First-principles data

We ran r2SCAN on Ir-193 Moessbauer spectrometry of La₈Co₃Ir in Cm, no. 8 and found that its quadrupole splitting ΔE_Q of Ir is 1.43 mm/s, its electric field gradient V_zz at Ir is 9.21 ×10²¹ V/m² and its Ir quadrupolar asymmetry parameter η_Q is 0.18. When KZnB₃O₆ in P-1, no. 2 (evaluated at temperature T = 300 K) is calculated with r2SCAN, the median relaxation time of heat-carrying phonons along the lowest-κ direction is 7.7 ps. We ran r2SCAN with HSE06 band edges on Ce on Bi's site in Bi4V2O11 in Cm (site 4b at 0 0.16 0) (remark: The perfect crystal gains by a distortion that a defect or a carrier set off in another calculation, so it is probably unstable at 0 K, and these numbers are for the undistorted form) and found that its (0/1-) thermodynamic transition level below the conduction band edge is 0.67 eV. When TiMn2 in P63/mmc is calculated with B3LYP, the ΔE_f is 0.04 eV/atom. As measured, it has a formation enthalpy of -87 kJ/mol (at 298 K, by drop calorimetry). We ran r2SCAN on BaSr₃ in Immm, no. 71 and found that its shortest Ba–Sr bond length is 4.21 angstrom and its shortest Sr–Sr bond length is 4.21 angstrom. We ran r2SCAN on PtCuAu₃ in C2/c, no. 15 and found that its electric field gradient V_zz at Pt is -4.81 ×10²¹ V/m² and its Pt quadrupolar asymmetry parameter η_Q is 0.29. We ran r2SCAN + SOC on orthorhombic Sr2Si in Pnma (remark: The undoped crystal's own electrons and holes change the coefficient by 10 μV/K or more up to 10¹⁸ per cm³ at 600 K and up to 10¹⁹ at 900 K, and the second set's often at heavier doping and lower temperature too. Those values, of which some even have their sign reversed, hang on the gap, and on giving electrons and holes the same relaxation time. r2SCAN usually makes a gap too narrow) and found that its a-axis electrical conductivity per relaxation time σ/τ of the undoped material at 300 K is 6.8e-06 ×10¹⁸ per Ω m s and its intrinsic σ/τ along b at 300 K is 2.2e-05 ×10¹⁸ per Ω m s. When sodalite-type Ca₄Al₆O₁₃ is calculated with r2SCAN (remark: signs depend on the cell's orientation), the second harmonic generation (SHG) coefficient d14 is -0.21 pm/V. We ran r2SCAN+rVV10 on KAgSeCl₆ in P312, no. 149 and found that its Se quadrupolar asymmetry parameter η_Q is 0.00. When YbPb in P4/mmm, no. 123 is calculated with r2SCAN, the resistivity ρ_a at T = 300 K is 12 μΩ-cm and the resistivity parallel to c at 300 K is 30 μΩ-cm. When NdTe₃ in Cmcm, no. 63 is calculated with r2SCAN+rVV10, the daylight transmittance of a 10 nm film is 57 %. We ran r2SCAN + SOC on V₂FeRu in P4/mmm, no. 123 and found that its magneto-crystalline anisotropy energy density K_MCA is -0.14 MJ/m³ and its magneto-crystalline anisotropy energy E_MCA is -0.046 meV per magnetic atom. We ran r2SCAN on SrIrAuGa₂ in P4/nmm, no. 129 and found that its magnitude of C_Q(Ir) is 137 MHz, its maximum iridium nuclear quadrupole resonance (NQR) frequency is 68.4 MHz, its electric field gradient V_zz at Au is 15.7 ×10²¹ V/m², its Au quadrupolar asymmetry parameter η_Q is 0.00, its magnitude of C_Q(Au) is 208 MHz and its maximum gold nuclear quadrupole resonance (NQR) frequency is 104 MHz. When amorphous Sb37S63 is calculated with r2SCAN with HSE06's shift, the calculated Tauc band gap is 1.941 eV and the n (λ = 1550 nm) is 2.664. We ran r2SCAN on LaPt2Ga2 in I4/mmm and found that its electric field gradient V_zz at Pt is -9.21 ×10²¹ V/m² and its Pt quadrupolar asymmetry parameter η_Q is 0.00. When TlCu₂O₂ in Imma, no. 74 (evaluated at temperature T = 300 K) is calculated with r2SCAN, the a-axis κ_ph within one 100 nm crystallite is 4.0 W/m-K, the lattice thermal conductivity κ_L of an individual 100 nm crystallite along the b axis is 1.6 W/m-K and the lattice contribution to the thermal conductivity along c within one grain of size 100 nm is 1.9 W/m-K. When interstitial W in diamond cubic Si in Fd-3m is calculated with HSE06, the ZPL energy for electron capture by the +1 charge state is 0.73 eV, the structural relaxation energy after a defect of charge +1 captures an electron is 0.10 eV, the PL peak position for radiative electron capture by the +1 charge state is 0.63 eV and the emission linewidth at 300 K for electron capture by the +1 charge state is 0.18 eV. We ran r2SCAN + SOC on holes in ZnWN2 in P63mc (remark: The undoped crystal's own electrons and holes change the coefficient by 10 μV/K or more up to 10¹⁹ per cm³ at 300 K, up to 10²⁰ at 600 K and up to 10²⁰ at 900 K, and the second set's often at heavier doping and lower temperature too. Those values, of which some even have their sign reversed, hang on the overlap, and on giving electrons and holes the same relaxation time. r2SCAN can close a real gap. HSE06 gives these bands a gap of 0.35 eV) and found that its Seebeck coefficient at 900 K and a carrier concentration of 1e+20 cm⁻³ is 2 μV K⁻¹. When Zr₃Co₈Al in R3m, no. 160 is calculated with r2SCAN + SOC, the magneto-crystalline anisotropy energy density K_MCA is 0.092 MJ/m³, the magneto-crystalline anisotropy energy E_MCA is 0.012 meV per magnetic atom, the anisotropy field B_a is 0.36 T, the magnetic hardness parameter is 0.53 and the theoretical limit of the magnetic energy product (BH)_max is 81 kJ/m³. When Ba3Sr2InAl5 in P-6m2 is calculated with r2SCAN, the magnitude of C_Q(In) is 97.1 MHz and the maximum indium nuclear quadrupole resonance (NQR) frequency is 16.2 MHz. When Os-189 Moessbauer spectrometry of Ta₃NbOs₂ in Cmmm, no. 65 is calculated with r2SCAN, the nuclear quadrupole coupling constant of osmium is 11.75 mm/s, the electric field gradient V_zz at Os is 16.5 ×10²¹ V/m² and the Os quadrupolar asymmetry parameter η_Q is 0.06. When EuCoF₆ in P-1, no. 2 is calculated with HSE06, the calculated energy band gap is 4.19 eV. When Ho₃Al₅O₁₂ garnet is calculated with r2SCAN, the polaron mass for holes is 9.7 mₑ. When LaAu₂Zn₄ in Cmmm, no. 65 is calculated with r2SCAN, the magnitude of C_Q(Au) is 191 MHz and the maximum gold nuclear quadrupole resonance (NQR) frequency is 95.6 MHz.